Calculations on ordered BaTe0.25Se0.75 [Pmmm, orthorhombic] with r²SCAN+rVV10 yield a dE_g/dP of -49.3 meV/GPa, a computed bandgap volume deformation potential α_V of 1.88 eV, a computed derivative of the smallest direct gap with respect to ln V of 1.88 eV and a bulk modulus B of 38.1 GPa.
With r²SCAN+rVV10, we obtain for La5GaTe8 [I-4] a dE_g/dP of -44.9 meV/GPa, a computed bandgap volume deformation potential α_V of 2.26 eV, a computed derivative of the smallest direct gap with respect to ln V of 1.33 eV and a bulk modulus B of 50.3 GPa.
Calculations on stannous sulfide (SnS) [Cmc2_1, orthorhombic] with r²SCAN+rVV10 yield a dE_g/dP of -208 meV/GPa, a computed bandgap volume deformation potential α_V of 5.54 eV, a computed derivative of the smallest direct gap with respect to ln V of 4.77 eV and a bulk modulus B of 26.7 GPa. When SnS (alpha) is measured, the bulk modulus is 36.6 GPa.
With r²SCAN+rVV10, we obtain for PdN2F3 [C2/m, monoclinic] a dE_g/dP of -36.2 meV/GPa, a computed bandgap volume deformation potential α_V of 0.63 eV, a computed derivative of the smallest direct gap with respect to ln V of 0.75 eV, a slope of ln(magnetic moment) vs. ln(volume) of 0.40 and a bulk modulus B of 17.4 GPa.
Calculations on XeF3 [P2_1/c, monoclinic] with r²SCAN+rVV10 yield a dE_g/dP of -82.6 meV/GPa, a computed bandgap volume deformation potential α_V of 1.39 eV, a computed derivative of the smallest direct gap with respect to ln V of 1.20 eV and a bulk modulus B of 16.9 GPa.
Calculations on rubidium lithium hafnium fluoride (RbLiHfF6) [P-31c, trigonal] with r²SCAN yield a dE_g/dP of 111 meV/GPa, a computed bandgap volume deformation potential α_V of -2.96 eV, a computed derivative of the smallest direct gap with respect to ln V of -2.57 eV and a bulk modulus B of 26.7 GPa.
With r²SCAN+rVV10, we obtain for silver magnesium aluminum selenide (AgMg2AlSe4) [I-42m, tetragonal] a dE_g/dP of 72.7 meV/GPa, a computed bandgap volume deformation potential α_V of -4.03 eV, a computed derivative of the smallest direct gap with respect to ln V of -3.76 eV and a bulk modulus B of 55.5 GPa.
With r²SCAN, we obtain for yttrium silver sulfide (YAgS2) [P3m1, trigonal] a dE_g/dP of -31.2 meV/GPa, a computed bandgap volume deformation potential α_V of 2.05 eV, a computed derivative of the smallest direct gap with respect to ln V of -2.17 eV and a bulk modulus B of 65.7 GPa.
Calculations on LiB13C2 [Imma] with r²SCAN yield a dE_g/dP of 0.3 meV/GPa, a computed bandgap volume deformation potential α_V of -0.06 eV, a computed derivative of the smallest direct gap with respect to ln V of 0.63 eV and a bulk modulus B of 206 GPa.
Calculations on Sc2Se3 [C2/c] with r²SCAN yield a dE_g/dP of -60.8 meV/GPa, a computed bandgap volume deformation potential α_V of 3.28 eV, a computed derivative of the smallest direct gap with respect to ln V of 2.70 eV and a bulk modulus B of 53.9 GPa.
Calculations on lanthanum yttrium nitride (LaY5N6) [C2/m, monoclinic] with r²SCAN yield a dE_g/dP of -10.0 meV/GPa, a computed bandgap volume deformation potential α_V of 1.61 eV, a computed derivative of the smallest direct gap with respect to ln V of 2.86 eV and a bulk modulus B of 161 GPa.
With r²SCAN+rVV10, we obtain for mercury tin selenide (HgSnSe) [R3m, rhombohedral] a dE_g/dP of -397 meV/GPa, a computed bandgap volume deformation potential α_V of 4.83 eV, a computed derivative of the smallest direct gap with respect to ln V of 4.20 eV and a bulk modulus B of 12.2 GPa.
Calculations on Zn4Be3Si3O12S [P-43n] with r²SCAN yield a dE_g/dP of 43.4 meV/GPa, a computed bandgap volume deformation potential α_V of -5.89 eV, a computed derivative of the smallest direct gap with respect to ln V of -5.57 eV and a bulk modulus B of 136 GPa.
With r²SCAN+rVV10, we obtain for ordered CuIn0.5Ga0.5TeSe [C2, monoclinic] a dE_g/dP of 45.0 meV/GPa, a computed bandgap volume deformation potential α_V of -2.72 eV, a computed derivative of the smallest direct gap with respect to ln V of -2.72 eV and a bulk modulus B of 60.5 GPa.
Calculations on magnesium tetraphosphide (MgP4) [P4_12_12, tetragonal] with r²SCAN yield a dE_g/dP of -18.1 meV/GPa, a computed bandgap volume deformation potential α_V of 1.14 eV, a computed derivative of the smallest direct gap with respect to ln V of 1.37 eV and a bulk modulus B of 63.1 GPa.
Calculations on double perovskite lanthanum magnesium titanate with r²SCAN yield a dE_g/dP of 7.1 meV/GPa, a computed bandgap volume deformation potential α_V of -1.12 eV, a computed derivative of the smallest direct gap with respect to ln V of -1.12 eV and a bulk modulus B of 157 GPa.
Calculations on copper manganese gallium selenide (CuMnGaSe3) [Cm, monoclinic] with r²SCAN yield a dE_g/dP of 64.1 meV/GPa, a computed bandgap volume deformation potential α_V of -4.00 eV, a computed derivative of the smallest direct gap with respect to ln V of -4.00 eV, a slope of ln(magnetic moment) vs. ln(volume) of 0.16 and a bulk modulus B of 62.4 GPa.
With r²SCAN, we obtain for Dy2Cu(SO4)2(TeO3)2 [P-1] (remark: 4f levels left out; 4f moments left out) a dE_g/dP of 35.5 meV/GPa, a computed bandgap volume deformation potential α_V of -2.10 eV, a computed derivative of the smallest direct gap with respect to ln V of -2.11 eV, a slope of ln(magnetic moment) vs. ln(volume) of -0.08 and a bulk modulus B of 59.1 GPa.
With r²SCAN+U, we obtain for W2CoLa2Sr2O12 [R-3m, rhombohedral] a dE_g/dP of -16.7 meV/GPa, a computed bandgap volume deformation potential α_V of 2.17 eV, a computed derivative of the smallest direct gap with respect to ln V of 1.20 eV, a slope of ln(magnetic moment) vs. ln(volume) of -0.03 and a bulk modulus B of 130 GPa.
With r²SCAN, we obtain for CaFe2O4-type Gd2BaO4 a dE_g/dP of -4.5 meV/GPa, a computed bandgap volume deformation potential α_V of 0.52 eV, a computed derivative of the smallest direct gap with respect to ln V of 0.52 eV, a slope of ln(magnetic moment) vs. ln(volume) of 0.02 and a bulk modulus B of 115 GPa.
With r²SCAN, we obtain for BaNO3Cl [Pnma, orthorhombic] a dE_g/dP of -34.7 meV/GPa, a computed bandgap volume deformation potential α_V of 1.23 eV, a computed derivative of the smallest direct gap with respect to ln V of 1.23 eV and a bulk modulus B of 35.4 GPa.
With r²SCAN, we obtain for yttrium triformate (Y(HCO2)3) [R3m, rhombohedral] a dE_g/dP of -19.1 meV/GPa, a computed bandgap volume deformation potential α_V of 1.74 eV, a computed derivative of the smallest direct gap with respect to ln V of 1.74 eV and a bulk modulus B of 90.9 GPa.
Calculations on Ag3VS4 [P-43m] with r²SCAN+rVV10 yield a dE_g/dP of 36.0 meV/GPa, a computed bandgap volume deformation potential α_V of -0.97 eV, a computed derivative of the smallest direct gap with respect to ln V of -1.30 eV and a bulk modulus B of 27.0 GPa.
Calculations on calcium nickel oxide (Ca2Ni3O8) [C2/m, monoclinic] with r²SCAN+U yield a dE_g/dP of 8.3 meV/GPa, a computed bandgap volume deformation potential α_V of -1.21 eV, a computed derivative of the smallest direct gap with respect to ln V of -1.23 eV and a bulk modulus B of 146 GPa.
Calculations on LiTlCl4 [C2/m] with r²SCAN+rVV10 yield a dE_g/dP of -70.1 meV/GPa, a computed bandgap volume deformation potential α_V of 1.23 eV, a computed derivative of the smallest direct gap with respect to ln V of 1.41 eV and a bulk modulus B of 17.5 GPa.
With r²SCAN+U, we obtain for lithium iron(II) phosphate (LiFePO4) [Pnma, orthorhombic] a dE_g/dP of -1.7 meV/GPa, a computed bandgap volume deformation potential α_V of 0.17 eV, a computed derivative of the smallest direct gap with respect to ln V of 0.19 eV, a slope of ln(magnetic moment) vs. ln(volume) of 0.04 and a bulk modulus B of 99.0 GPa. Measurements on it find a bulk modulus of 106 GPa (olivine, powder, equation of state).
Calculations on barium palladium phosphide (Ba4PdP2) [I-42d, tetragonal] with r²SCAN+rVV10 yield a dE_g/dP of -47.1 meV/GPa, a computed bandgap volume deformation potential α_V of 1.60 eV, a computed derivative of the smallest direct gap with respect to ln V of 1.62 eV and a bulk modulus B of 34.0 GPa.
Calculations on PtC6N4H12Cl2 [P-1, triclinic] with r²SCAN+rVV10 yield a dE_g/dP of -33.6 meV/GPa, a computed bandgap volume deformation potential α_V of 0.39 eV, a computed derivative of the smallest direct gap with respect to ln V of -0.02 eV and a bulk modulus B of 11.5 GPa.
With r²SCAN+rVV10, we obtain for BaAgInSe3 [P21/m] a dE_g/dP of 79.5 meV/GPa, a computed bandgap volume deformation potential α_V of -3.20 eV, a computed derivative of the smallest direct gap with respect to ln V of -3.20 eV and a bulk modulus B of 40.2 GPa.
Calculations on HgCd2Te2Se [Cmc21] with r²SCAN+rVV10 yield a dE_g/dP of 56.7 meV/GPa, a computed bandgap volume deformation potential α_V of -2.58 eV, a computed derivative of the smallest direct gap with respect to ln V of -2.58 eV and a bulk modulus B of 45.4 GPa.
With r²SCAN, we obtain for Cu2CdO4 [I41/amd] a dE_g/dP of -30.5 meV/GPa, a computed bandgap volume deformation potential α_V of 1.83 eV, a computed derivative of the smallest direct gap with respect to ln V of 1.02 eV and a bulk modulus B of 59.9 GPa.
With r²SCAN, we obtain for Na3Sn2ClF6 [R-3c] a dE_g/dP of -110 meV/GPa, a computed bandgap volume deformation potential α_V of 2.49 eV, a computed derivative of the smallest direct gap with respect to ln V of 2.23 eV and a bulk modulus B of 22.7 GPa.